Within TASK, Ba$_2$ZrMnO$_6$ (Fm$\bar{3}$m) (remark: not the ground state) is found to have a largest local magnetic moment (spin contribution) of 3.058 Bohr magnetons.

Within PBEsol+SOC, gamma-Ni$_2$SiO$_4$ is found to have a largest local magnetic moment (spin contribution) of 1.552 Bohr magnetons and a maximum absolute m$_{orb}$ over all atomic sites of 0.142 Bohr magnetons. In the lab, Ni2SiO4 (Pnma) shows an ordered moment of 2.03 μB (for Ni, 2 K, neutron powder diffraction).

LaFeAl$_2$O$_6$ (R3) was studied in PBEsol (remark: not the ground state), where its largest local magnetic moment (spin contribution) equals 3.868 Bohr magnetons.

Within r2SCAN, a Si-on-Al substitution (SiAl) (site 2 of 5) in Ga$_3$Al$_5$N$_7$P (P3m1) (1 in 15) is found to have a largest local magnetic moment (spin contribution) of 0.045 Bohr magnetons.

SrFeB(100) (P4/nmm) (3.7 Å film) was studied in HSE06 (remark: doubtful), where its largest local magnetic moment (spin contribution) equals 2.175 Bohr magnetons.

Within M06-2X, CrPS$_4$ (C2/m) is found to have a largest local magnetic moment (spin contribution) of 3.161 Bohr magnetons. Measurements on CrPS4 (C2/m) find an ordered moment of 2.8 μB (for Cr, 3 K, neutron powder diffraction).

Within r2SCAN, BaFeRhAs$_2$(100) (I$\bar{4}$m2) (4.0 Å film) is found to have a largest local magnetic moment (spin contribution) of 2.751 Bohr magnetons.

LiLa2RuO6 (P21/c) was studied in r2SCAN (remark: not the ground state; doubtful: differences from other cells or methods may come from unequal k-meshes, smearings or other settings), where its largest local magnetic moment (spin contribution) equals 1.744 Bohr magnetons. As measured, it has an ordered moment of 2.2 μB (powder, for Ru, neutron diffraction).

A sheet of MgV$_2$Cl$_6$ (C2/m) (1 layer) was studied in r²SCAN+D3(BJ) (remark: not the ground state), where its largest local magnetic moment (spin contribution) equals 2.625 Bohr magnetons.

Within r2SCAN, MgMoF5 (C2/c) (remark: not the ground state) is found to have a largest local magnetic moment (spin contribution) of 1.950 Bohr magnetons.

A sheet of Mo$_2$VSe$_5$Te was studied in r2SCAN, where its largest local magnetic moment (spin contribution) equals 0.951 Bohr magnetons.

MgCoO$_3$ (R$\bar{3}$) was studied in PBEsol+SOC, where its largest local magnetic moment (spin contribution) equals 0.706 Bohr magnetons and its maximum absolute m$_{orb}$ over all atomic sites equals 0.071 Bohr magnetons.